Computed values

Crystal & Symmetry & Case & Theory & Remark & Result & experiment \\
\hline
Sc2MnGeO6 & R3 & - & HSE06 & - & maximum atom-resolved spin moment 4.545 μ_B & - \\
SnCoNi$_{2}$ & F$\bar{4}$3m, no. 216 & - & HISS & - & maximum atom-resolved spin moment 1.966 μ_B & - \\
CoTi$_{4}$Se$_{8}$ & C2/m, no. 12 & - & HSE06 & - & maximum atom-resolved spin moment 2.302 μ_B & - \\
MnBa$_{2}$B$_{2}$O$_{6}$ & C2/m, no. 12 & opposite spins on successive (001) layers & r2SCAN & - & maximum atom-resolved spin moment 4.555 μ_B; energy referenced to the solution from a ferromagnetic initial guess -0.70 meV per Mn atom & - \\
NdNaO$_{2}$ & R$\bar{3}$m, no. 166 & at 6 GPa & r2SCAN & doubtful: the cells may be in different spin or electronic states, so their differences needn't come from the stated change & maximum atom-resolved spin moment 2.697 μ_B & - \\
Ba2LuRuO6 & Fm-3m & started as Fm-3m & rSCAN & - & maximum atom-resolved spin moment 2.025 μ_B & ordered moment 2.06 μB (powder, for Ru, neutron diffraction) \\
CoRb$_{2}$F$_{6}$ & Fm$\bar{3}$m, no. 225 & - & SCAN & - & maximum atom-resolved spin moment 3.457 μ_B & - \\
bixbyite Mn$_{2}$O$_{3}$ & Ia$\bar{3}$, no. 206 & - & LDA & - & maximum atom-resolved spin moment 3.003 μ_B & Mn2O3 (Pbca): ordered moment 3.5 μB (for Mn, 2 K, neutron powder diffraction) \\
VWTa$_{2}$Te$_{8}$ & P3m1, no. 156 & (0001) plane strained biaxially by +1.6% & HSE06 & - & maximum atom-resolved spin moment 1.525 μ_B & - \\
spinel Cr$_{2}$CoO$_{4}$ & Fd$\bar{3}$m, no. 227 & - & PBEsol & not the ground state & maximum atom-resolved spin moment 2.829 μ_B & - \\
MnSc$_{3}$Mg$_{2}$S$_{8}$ & R$\bar{3}$m, no. 166 & at 2 GPa & HSE06 & - & maximum atom-resolved spin moment 4.023 μ_B & - \\
RhLi$_{2}$K$_{2}$O$_{4}$ & C2/m, no. 12 & - & PBEsol & - & maximum atom-resolved spin moment 0.582 μ_B & - \\
Ni$_{5}$CuAg$_{2}$Ru$_{4}$ & Cm, no. 8 & 33% unlike-species pairs, Cm ordering & HSE06 & - & maximum atom-resolved spin moment 1.985 μ_B & - \\
InCoSrF$_{7}$ & C2/c, no. 15 & - & r2SCAN & - & maximum atom-resolved spin moment 2.750 μ_B & - \\
Al$_{2}$V$_{2}$K$_{2}$O$_{7}$ & Cm, no. 8 & - & PBE+U & - & maximum atom-resolved spin moment 1.840 μ_B & - \\
BiUTe & P4/nmm, no. 129 & (001) plane strained biaxially by +1% & HISS & - & maximum atom-resolved spin moment 2.780 μ_B & - \\
Cs2FeBrF6 & I4/mmm & spins alternating (101) planes & HSE06 & - & maximum atom-resolved spin moment 4.319 μ_B & - \\
CuGeF4 & C2/c & at 3 GPa & PBEsol & - & maximum atom-resolved spin moment 0.641 μ_B & - \\
CrTlF$_{6}$ & R$\bar{3}$, no. 148 & - & HISS & - & maximum atom-resolved spin moment 2.588 μ_B & - \\
Na$_{3}$Eu$_{3}$Sb$_{2}$Bi & P$\bar{6}$2m, no. 189 & - & PBEsol & - & maximum atom-resolved spin moment 6.643 μ_B & - \\
C$_{16}$H$_{24}$Br$_{4}$CuN$_{2}$ & C2, no. 5 & - & HSE06+D3 & - & maximum atom-resolved spin moment 0.549 μ_B & - \\
spinel Cr$_{2}$CuTe$_{4}$ & - & ↑↑↓↓ & HSE12s & - & maximum atom-resolved spin moment 3.283 μ_B & Cr2CuTe4 (spinel, Fd-3m): ordered moment 1.982 μB (for Cr, 298 K, B site) \\
NiSr$_{3}$N$_{2}$O & P4/mmm, no. 123 & (001) plane strained biaxially by +1.5% & HSE06 & - & maximum atom-resolved spin moment 1.220 μ_B & - \\
TiCrBr$_{5}$ & Immm, no. 71 & - & HSE06 & - & maximum atom-resolved spin moment 3.731 μ_B & - \\
CrZn$_{2}$S$_{4}$ & I$\bar{4}$2m, no. 121 & - & HSE06 & - & maximum atom-resolved spin moment 2.226 μ_B & - \\
NiCr & Pm$\bar{3}$m, no. 221 & - & PBEsol+SOC & - & maximum atom-resolved spin moment 2.397 μ_B; magnitude of the largest atomic orbital magnetic moment 0.009 μ_B & - \\
Sn$_{2}$MnMgO$_{6}$ & R3, no. 146 & - & r2SCAN+rVV10 & - & maximum atom-resolved spin moment 4.336 μ_B & - \\
NiO & R$\bar{3}$m, no. 166 & uniaxial strain ε = +1.5% along [1$\bar{1}$00] & RS-DDH & - & maximum atom-resolved spin moment 1.583 μ_B & unstrained NiO (rhombohedral, R-3m): ordered moment 2 μB (for Ni, neutron diffraction) \\
MnTl$_{2}$SiTe$_{4}$ & I$\bar{4}$2m, no. 121 & - & LDA & - & maximum atom-resolved spin moment 4.326 μ_B & - \\
RuPdEuGe$_{2}$ & I$\bar{4}$m2, no. 119 & - & PBEsol & - & maximum atom-resolved spin moment 6.485 μ_B & - \\
SnFeNa$_{2}$Se$_{4}$ & I$\bar{4}$, no. 82 & - & r2SCAN & not the ground state & maximum atom-resolved spin moment 3.362 μ_B & - \\
CrK$_{3}$O$_{4}$ & I$\bar{4}$2m, no. 121 & - & HSE06 & - & maximum atom-resolved spin moment 0.958 μ_B & - \\